Calculated properties

- Ti2GeN [R-3m, #166], Si substitutional on Ge, 1 out of 7: TM (remark: doubtful: it includes the strain energy of another functional's geometry) ΔE_sub 0.07 eV
- HfTi4C2N3 [I4mm, #107]: r2SCAN meta-GGA unit-cell edge length a 3.070 Å, c lattice constant 21.77 Å, mass per unit volume 7.054 g/cm³, average nearest-neighbour interatomic distance 2.112 Å, smallest interatomic separation 2.035 Å
- Li3TaSSe3 [R3m, #160]: DD-r2SCANH calculated largest energy gap near the Fermi level 4.991 eV, calculated energy gap between occupied and unoccupied states 4.991 eV
- UMoC2 [Pnma, #62]: r2SCAN+D3(BJ)-ATM volume per atom 12.4 Å^3/atom [measured: volume = 12.54 Å³/atom (diffraction)]
- Ni5AgIn9 [P31m], neutral In vacancy (next to 1 Ag, 6 In and 5 Ni), 30-atom cell: SOGGA density of states within about 0.4 eV of the Fermi energy 0.374 states/eV per atom
- W2C (ditungsten carbide) [P-31m, #162]: MS0 density of states within about 0.4 eV of the Fermi energy 0.535 states/eV per atom
- Fe2Nb2O7 [C2/m]: r2SCAN+rVV10 maximum spin magnetic moment on a single atom 3.554 μ_B
- Sc3ZnN2 [P6_3/mmc, #194], Co substitutional on Zn, 1 out of 8: DFT (PBEsol) (remark: doubtful) M_tot per cell 1.151 μ_B, maximum spin magnetic moment on a single atom 1.138 μ_B
- Ca2Ga2O5 [Ima2, #46], Cu substitutional on Ga (6-fold site), 1 out of 8: r2SCAN+SOC (remark: doubtful) calculated largest energy gap near the Fermi level 1.883 eV
- Ti7Sn4 [C2/m, #12], Bi substitutional on Sn (10-fold site), 1 out of 12: HSE06 hybrid DFT density of states within about 0.4 eV of the Fermi energy 0.675 states/eV per atom
- MoSSe, isolated sheet: r2SCAN meta-GGA (remark: doubtful) electron affinity (EA) 4.62 eV
- Pd2CoNi3Sn8 [P1, #1]: HSE06 hybrid DFT calculated band-gap energy 0.00 eV